| formula | space group | system | measured | functional | result |
|---|---|---|---|---|---|
| Σ7(21-30) GB in Ru with co-segregated B and C | - | - | - | VASP (PBEsol) | grain boundary energy per unit area -0.186 J m⁻²; ideal work of adhesion 5.52 J m⁻²; grain boundary embrittling potency 0.208 eV per solute |
| ThRu2B2 | Fddd | - | - | DFT (r2SCAN) | magnetic moment per atom 0.00 μB/atom |
| Mg2PtZn | Fm-3m | - | - | DFT (r2SCAN) | mean atomic volume 16.1 Å³ per atom |
| vacancy-ordered double perovskite cesium hafnium iodide | - | - | volume = 43.46 Å³/atom (diffraction) | r²SCAN+rVV10 | mean atomic volume 43.1 Å³ per atom |
| hexagonal Th7Rh3 | P6_3mc, no. 186 | (0001) surface | - | DFT (r2SCAN) | E_surf 1.23 J m⁻² |
| tetragonal LaCuBi2 | I4/mmm, no. 139 | - | - | DFT (r2SCAN) | magnetic moment per atom 0.00 μB/atom |
| cubic lead scandium antimonate | Fm-3m, no. 225 | - | - | r²SCAN+rVV10 | m*_DOS,e 0.67 mₑ; m*e along the lightest axis 0.32 mₑ; heaviest principal electron mass 0.32 mₑ; splitting between the lowest and next conduction bands at the conduction band minimum 1.44 eV; density of states effective mass of holes mdh 1.82 mₑ; effective hole mass mh* along the direction of smallest mass 0.74 mₑ |
| AlOCl | Pmmn | (001) surface | - | r²SCAN+rVV10 | ionization potential (semilocal DFT) 8.22 eV; semilocal EA 1.57 eV |